{"compound": "GaHfPdRu", "space_group": "I4̄m2", "system": "Ti dopant on a Hf site, 1/8 substitution", "method": "HSE06 hybrid DFT", "DOS near E_F (about ±0.4 eV) [states/eV per atom]": 0.226}
{"compound": "(010)-oriented NiSc₃Zn₂ surface", "space_group": "Cmmm", "system": "13.7 Å slab", "method": "r2SCAN meta-GGA", "vacuum work function [eV]": 3.93}
{"compound": "(112̄0)-oriented Cu₂Ta surface", "space_group": "P6/mmm", "system": "4.2 Å slab", "method": "HSE06 hybrid DFT", "DOS near E_F (about ±0.2 eV) [states/eV per atom]": 0.855}
{"compound": "(101̄1)-oriented hexagonal close-packed nickel surface", "system": "3.7 Å slab", "method": "vdW-DF2", "magnetic moment [μ_B/atom]": 0.72}
{"compound": "As₆Ga₅In₂Sb", "space_group": "Imm2", "method": "SOGGA", "computed occupied-unoccupied gap [eV]": 0.023}
{"compound": "(010)-oriented Pb₃Se₄Sn surface", "space_group": "C2/m", "system": "10.7 Å slab", "method": "HISS+SOC", "ionisation energy [eV]": 4.74}
{"compound": "Al₄HfNi₂Zn", "space_group": "I4/mmm", "system": "W dopant on a Hf site, 1/4 substitution", "method": "optB88-vdW", "remark": "doubtful: it includes the strain energy of another functional's geometry", "energy of substitution [eV]": 1.43}
{"compound": "WMoAs2Br2", "space_group": "P3m1", "system": "neutral Mo-on-W antisite, 24-atom cell", "method": "GW (G₀W₀@PBEsol)", "computed maximum bandgap in the neighbourhood of the Fermi energy [eV]": 0.818, "computed occupied-unoccupied gap [eV]": 0.818}
{"compound": "Cu₃MnZnZr", "space_group": "R3m", "method": "HSEsol", "DOS near E_F (about ±0.4 eV) [states/eV per atom]": 0.304, "DOS spin polarization near E_F [%]": -57.30, "maximum spin magnetic moment on a single atom [μB]": 4.378}
{"compound": "In3SeF7", "system": "neutral F vacancy (site 1 of 3) in a sheet, 33-atom cell", "method": "WC", "remark": "doubtful", "vacuum work function [eV]": 4.49}
{"compound": "Ag₃Al₄AuS₂Te₆", "space_group": "P1", "method": "DFT (PBEsol)", "mean Au–neighbor distance (4 nearest neighbors) [Å]": 2.668}
{"compound": "C₃Nb₅Zr₂", "space_group": "R3̄m", "system": "neutral Zr vacancy, simulation box of 40 atoms", "method": "DFT (PBEsol)", "DOS near E_F (about ±0.4 eV) [states/eV per atom]": 0.748}
{"compound": "(110)-oriented AgAu₄ surface", "space_group": "C2/m", "system": "6.9 Å slab", "method": "HSE06 hybrid DFT", "vacuum work function [eV]": 4.96}
{"compound": "Hf₄Se₁₀Zr", "space_group": "C2/m", "system": "nanosheet, N = 2 layers", "method": "rVV10", "ionisation energy [eV]": 5.68}
{"compound": "Ag₃Al₂Ni₃", "space_group": "Pmm2", "method": "r2SCAN meta-GGA", "DOS near E_F (about ±0.4 eV) [states/eV per atom]": 0.549}
{"compound": "(0001)-oriented Ca₂RuZn₆ surface", "space_group": "P3̄m1", "system": "11.6 Å slab", "method": "DFT-LDA", "remark": "doubtful: it includes the strain energy of another functional's geometry", "surface energy σ [J/m²]": 1.24}
{"compound": "InSb₆ScSe₈Te₄", "system": "nanosheet", "method": "revTPSS", "remark": "doubtful", "ionisation energy [eV]": 5.64}
{"compound": "AuPb₃", "space_group": "I4̄2m", "method": "EAM (force field)", "cell volume per atom [Å^3/atom]": 27.5, "observed": "volume = 26.27 Å³/atom (diffraction)"}
{"compound": "Rb2LiCrBr6", "space_group": "P-3m1", "system": "(10-10) surface, 6.3 Å film", "method": "MS1", "electron affinity [eV]": 3.32}
{"compound": "BaBOF3", "space_group": "P21/c", "system": "S substituting for F (site 1 of 3), 1 in 24", "method": "HISS", "remark": "doubtful: the cell isn't fully relaxed", "computed maximum bandgap in the neighbourhood of the Fermi energy [eV]": 4.683, "computed occupied-unoccupied gap [eV]": 2.831, "total spin moment m_s of the cell [μB]": 1, "maximum spin magnetic moment on a single atom [μB]": 0.474}
{"compound": "(010)-oriented Ge₂STe surface", "space_group": "P2₁/m", "system": "6.0 Å slab", "method": "r2SCAN meta-GGA", "electron affinity [eV]": 4.12}
{"compound": "LaRh", "space_group": "P2₁/m", "method": "optB88-vdW", "DOS near E_F (about ±0.4 eV) [states/eV per atom]": 0.505}
{"compound": "AlAs₂B₄In₃Sb₆", "space_group": "Cm", "method": "rev-vdW-DF2", "ΔH_f [eV/atom]": 0.33}
{"compound": "Br₄Cl₂IrK₂", "space_group": "C2/m", "method": "r2SCAN meta-GGA", "ΔH_f [eV/atom]": -1.28}